{"formula": "Ba2MgAu", "case": "(110) film, about 8 Å thick (on the ordered crystal's own axes), with Ni for the outermost Au", "xc": "rev-vdW-DF2", "work function [eV]": 2.63}
{"formula": "LaRuZn", "case": "film with its surfaces parallel to the (10-10) planes, roughly 12 angstroms thick, using the ordered phase's crystallographic axes, outermost lanthanum atoms replaced by yttrium", "xc": "optB88-vdW", "work function [eV]": 3.33}
{"formula": "O1-nickel dioxide", "sg": "P-3m1, No. 164", "xc": "SG4", "theoretical widest gap near the Fermi level [eV]": 0.846, "theoretical gap between filled and empty levels [eV]": 0.846}
{"formula": "FePt2Au", "sg": "R-3m", "xc": "PET-OMat-S (machine-learned potential)", "shear modulus (Hill average) [GPa]": 48.72, "Young's modulus (Hill average) [GPa]": 133.8, "elastic constant C11 [GPa]": 278.6, "elastic constant C12 [GPa]": 144.3, "elastic constant C13 [GPa]": 123.8, "elastic constant C33 [GPa]": 251.5}
{"formula": "LiCd2GaSe4", "sg": "I-42m, No. 121", "xc": "HSE", "volume [Å³/atom]": 26.3}
{"formula": "ZrPd5Ag2(100)", "sg": "I4/mmm, No. 139", "case": "thickness t = 4.0 Å", "xc": "PET-MAD-S 1.6 (machine-learned potential)", "surface energy [J/m2]": 1.62}
{"formula": "chalcopyrite silver gallium selenide", "case": "silver-site cobalt, site fraction 1/8", "observed": "undoped AgGaSe2 (I-42d): band gap 1.83 eV (direct)", "xc": "HSE", "remark": "doubtful: the moment doesn't fit the electron count, so bands are partly filled on this k-mesh", "theoretical widest gap near the Fermi level [eV]": 1.087, "theoretical gap between filled and empty levels [eV]": 0.000, "net spin moment of the cell [μB]": 2.25, "largest spin moment on one atom [μB]": 2.108}
{"formula": "MnBeSe2", "sg": "P-4m2, No. 115", "xc": "GGA-PBEsol", "magnetic moment [μB/atom]": 1.25}
{"formula": "AgOF", "sg": "C2/m", "case": "(010) surface, 7.2 Å film", "xc": "HSE", "remark": "doubtful: it includes the strain energy of another functional's geometry", "surface energy [J/m2]": 0.12}
{"formula": "FePtCu", "sg": "Imm2", "case": "(110) surface, 8.6 Å film", "xc": "HSE", "remark": "doubtful", "work function [eV]": 4.79}
{"formula": "Fe8S4TeSe3", "sg": "I4mm, No. 107", "xc": "rev-vdW-DF2", "theoretical band gap [eV]": 0.00}
{"formula": "HoOF", "sg": "R-3m", "observed": "formation enthalpy -1220 kJ/mol (powder, 298 K, oxide melt drop solution calorimetry)", "xc": "r²SCAN", "formation energy [eV/atom]": -4.24}
{"formula": "Hf2NiGeSi", "sg": "C2/m", "xc": "SevenNet-l3i5 (machine-learned potential)", "shear modulus (Hill average) [GPa]": 65.21, "Young's modulus (Hill average) [GPa]": 172.7, "Poisson's ratio (Hill average)": 0.324, "longitudinal speed of sound in a polycrystal [km/s]": 4.851, "transverse speed of sound in a polycrystal [km/s]": 2.476, "elastic Debye temperature [K]": 326.9}
{"formula": "CaNi3CuB", "sg": "P6/mmm, No. 191", "case": "copper-site gold, site fraction 1/6", "xc": "GGA-PBEsol", "substitution energy [eV]": -0.54}
{"formula": "Zr8C4N3O", "sg": "R-3m", "case": "neutral Zr vacancy (next to 3 C and 3 N), 32-atom cell", "xc": "MVS", "density of states within about 0.4 eV of the Fermi level [states/eV per atom]": 0.220}
{"formula": "Nb2TiVS5O3", "sg": "Cm, No. 8", "xc": "AM05", "remark": "doubtful: it includes the strain energy of another functional's geometry", "energy of mixing from Nb2TiVO8 and Nb2TiVS8 in the Cmmm structure [meV/atom]": 96.45}
{"formula": "CdHgSSe", "sg": "Pmn21", "case": "neutral Hg-on-Cd antisite, 32-atom cell, from the pure elements", "xc": "HSE", "formation energy [eV]": 0.96}
{"formula": "LaNiAs2", "sg": "P4/nmm", "case": "(100) surface, 5.9 Å film", "xc": "HSE12", "work function [eV]": 3.63}
{"formula": "Cs3MnH5", "sg": "I4/mcm, No. 140", "case": "neutral native hydrogen interstitial, 36-atom supercell, referenced to the pure elements", "xc": "r²SCAN", "formation energy [eV]": 0.17}
{"formula": "BaAg2Bi2", "sg": "P4/nmm", "case": "(100) surface, 4.9 Å film", "xc": "r²SCAN", "surface energy [J/m2]": 0.53}
{"formula": "HfPtS4", "sg": "C2/m", "xc": "r2SCAN+D3(BJ)", "mean spacing of the layers [Å]": 5.847}
{"formula": "ScCu2Si(001)", "sg": "Cmcm, No. 63", "case": "thickness t = 9.5 Å", "xc": "BEEF-vdW", "work function [eV]": 4.16}
{"formula": "FeSb2Se4", "sg": "P-1, No. 2", "xc": "r²SCAN", "remark": "not the ground state; doubtful: the cell isn't fully relaxed", "density of states within about 0.4 eV of the Fermi level [states/eV per atom]": 0.110, "spin polarisation near the Fermi level [%]": -87.43, "largest spin moment on one atom [μB]": 3.484}
{"formula": "VMo", "sg": "Fd-3m, No. 227", "xc": "LDA", "density of states within about 0.2 eV of the Fermi level [states/eV per atom]": 0.806, "mean Fermi velocity [10⁵ m/s]": 5.565}
{"formula": "Bi3Sb2Te2", "sg": "C2/m", "xc": "MVS", "theoretical band gap [eV]": 0.00}
{"formula": "Zr8N3O2(110)", "sg": "C2/m, No. 12", "case": "thickness t = 5.5 Å", "xc": "vdW-DF3-opt2", "remark": "doubtful: it includes the strain energy of another functional's geometry", "surface energy [J/m2]": 1.99}
{"formula": "Ca2CuGe2", "sg": "C2/m, No. 12", "xc": "HSE", "theoretical band gap [eV]": 0.00}
{"formula": "Mn2AuC", "sg": "P63/mmc, No. 194", "case": "neutral carbon-site vacancy, 32-atom supercell, referenced to the pure elements", "xc": "GGA-PBEsol", "formation energy [eV]": 1.64}
{"formula": "CsVS3", "case": "film with its surfaces parallel to the (100) planes, roughly 10 angstroms thick, using the ordered phase's crystallographic axes, outermost sulfur atoms replaced by selenium", "xc": "GGA-PBEsol", "mean distance to the nearest neighbour [Å]": 2.417, "height between the outermost atoms [Å]": 9.134, "distance from a replaced site to the nearest atom of the rest of the film [Å]": 2.237}
{"formula": "Al2SiSe(110)", "sg": "I-42d, No. 122", "case": "thickness t = 4.0 Å", "xc": "r²SCAN", "mean distance to the nearest neighbour [Å]": 2.380, "distance between the film's outermost nuclei [Å]": 2.894, "shortest distance between two atoms [Å]": 2.372}
{"formula": "NaPdTl2F6", "sg": "I4/mmm, No. 139", "case": "neutral native palladium interstitial, 30-atom supercell, referenced to the pure elements", "xc": "GGA-PBEsol", "formation energy [eV]": 1.66}
{"formula": "Ti4AuZnC2", "sg": "P-6m2, No. 187", "xc": "GGA-PBEsol", "lowest optical phonon at the zone centre (negative if imaginary) [cm⁻¹]": 59.71}